Au4NiMg2 (I4/mmm), neutral vacancy on the Ni sublattice (V_{Ni}), 28-atom supercell, referenced to the pure elements / r2SCAN / formation enthalpy 0.97 eV
(111) NiCo3 surface (Pm-3m), 4.0 Å thick film / mBEEF (remark: doubtful: it includes the strain energy of another functional's geometry) / specific surface energy 2.18 J/m²
Ga6Al2Se5S3 (P3m1) / DD-r²SCANH / theoretical largest eigenvalue gap in the neighborhood of the Fermi level 2.154 eV / theoretical ε(lowest unoccupied) − ε(highest occupied) 2.154 eV
LaK2O6At (Fm-3m) / r2SCAN / E_f -1.84 eV per atom
HfCa6Se6S2 (I4/mmm) / PET-OMAD-S (machine-learned potential) / mean atomic volume 25.6 Å³ per atom
CoNi4Al3 (Cmmm) / PBEsol / E_f -0.53 eV per atom
plattnerite (PbO2), Re substituting for Pb (Re_{Pb}), substituted fraction x = 1/8 / HSE06 / theoretical ε(lowest unoccupied) − ε(highest occupied) 0.000 eV
NaIBr2 (P63/mmc), (11-20) surface, 6.9 Å film / PBEsol / specific surface energy 0.10 J/m²
(010) AlAg2La8 surface (C2/m), 7.7 Å thick film / r2SCAN (remark: doubtful: the cells may differ in a second way, such as a distortion that only some of them made, so their differences needn't come from the stated change) / N(E) within ~0.2 eV of EF 1.303 states/eV per atom
thortveitite-type V2Cd2O7 / HSE06 / D_calc 4.672 g/cm^3 / nearest-neighbor distance averaged over all atoms 1.792 Å / lattice constant a 7.099 Å / unit-cell edge length b 9.075 Å / unit cell dimension c 4.984 Å / cell angle beta (conventional cell) 103.8 ° [experiment: a = 7.079, c = 4.976 Å (powder X-ray diffraction, on the paper's own axes)]
(100) CuCa2O3 surface (Immm), 6.5 Å thick film / HSEsol / theoretical bandgap energy 0.00 eV [experiment: bulk CuCa2O3 (Immm): band gap = 1.7 eV (electron spectroscopy)]
C11b PdTi2 / MS-PBEl / N(E) within ~0.4 eV of EF 0.701 states/eV per atom
InY3Mg2 (P-3m1) / r²SCAN+SOC / mean atomic volume 27.0 Å³ per atom
Mg5Sr (P6/mmm), Pb substituting for Mg (Pb_{Mg}) (6-fold site), Pb doping level: 1.67% / r2SCAN (remark: doubtful: differences from other cells or methods may come from unequal k-meshes, smearings or other settings) / lattice constant a 6.210 Å / unit cell dimension c 5.011 Å / ⟨dNN⟩ (dopant site, 6-fold coordination) 3.104 Å
K2SiP2 (Ibam) / M08-HX / theoretical largest eigenvalue gap in the neighborhood of the Fermi level 3.730 eV / theoretical ε(lowest unoccupied) − ε(highest occupied) 3.730 eV
Nb2TiZrSi8 (C222) / r2SCAN / D_calc 5.109 g/cm^3 / nearest-neighbor distance averaged over all atoms 2.557 Å / lattice constant a 8.425 Å / unit-cell edge length b 8.684 Å / unit cell dimension c 4.883 Å / mean nearest-neighbour (NN) distance of titanium for a coordination number of 14 2.863 Å
La3Sb (Pm-3m) / PBEsol / N(E) within ~0.4 eV of EF 1.133 states/eV per atom
ZrLa7 (Fm-3m), Lu substituting for La (Lu_{La}) (next to 12 La), substituted fraction x = 1/28 / r²SCAN+SOC / N(E) within ~0.4 eV of EF 1.462 states/eV per atom
MoTa6 (R-3) / HISS / N(E) within ~0.2 eV of EF 0.847 states/eV per atom
Al4CuTi5 (P4/mmm), neutral vacancy on the Al sublattice (V_{Al}) (site 1 of 2), 40-atom supercell, referenced to the pure elements / r2SCAN / formation enthalpy 3.12 eV
FeBa3O4 (R-3c) / r²SCAN+rVV10 / largest atomic spin magnetic moment 3.212 μB
Al6RhBa (P4/mmm), neutral Al antisite on the Rh site (Al_{Rh}), simulation box of 32 atoms / HSE12s+SOC / N(E) within ~0.4 eV of EF 0.276 states/eV per atom
Sc3Si5 (P1), neutral Si vacancy (3-fold site), 32-atom cell, Si-rich / r²SCAN+D3(BJ) / formation enthalpy 1.52 eV
Al4La3Ge2 (C2/m) / PBEsol / shortest interatomic distance 2.495 Å
Ba6Na2PN (P-3m1) / rev-vdW-DF2 / N(E) within ~0.4 eV of EF 0.964 states/eV per atom
GaNbTiC (P-6m2), neutral Ti antisite on the Nb site (Ti_{Nb}), simulation box of 32 atoms / r2SCAN / N(E) within ~0.4 eV of EF 0.313 states/eV per atom
V3Al (P4/mmm), Ta substituting for V (9-fold site), 16.7% Ta / mTASK / N(E) within ~0.4 eV of EF 0.693 states/eV per atom
AlCdAsSe (R3m), Hg substituting for Al (Hg_{Al}), substituted fraction x = 1/7 / LDA (remark: doubtful: it includes the strain energy of another functional's geometry) / substitution energy 2.08 eV
C40 CrSi2, Y substituting for Cr (Y_{Cr}), substituted fraction x = 1/9 / AM05 (remark: doubtful: the moment doesn't fit the electron count, so bands are partly filled on this k-mesh) / net spin magnetic moment per cell 0.689 μB / largest atomic spin magnetic moment 0.130 μB
RuNi6Cu (P4/mmm) / vdW-DF2 / N(E) within ~0.4 eV of EF 1.534 states/eV per atom / degree of spin polarisation around EF -4.87 % / largest atomic spin magnetic moment 0.167 μB
Al4Ga2InN7 (R3m), Se substituting for N (Se_{N}) (site 5 of 7), substituted fraction x = 1/21 / LDA (remark: doubtful: it includes the strain energy of another functional's geometry) / substitution energy 4.45 eV
Ag6AuPd (P-6m2), Cu substituting for Au (Cu_{Au}), substituted fraction x = 1/6 / LDA (remark: doubtful: it includes the strain energy of another functional's geometry) / substitution energy 0.51 eV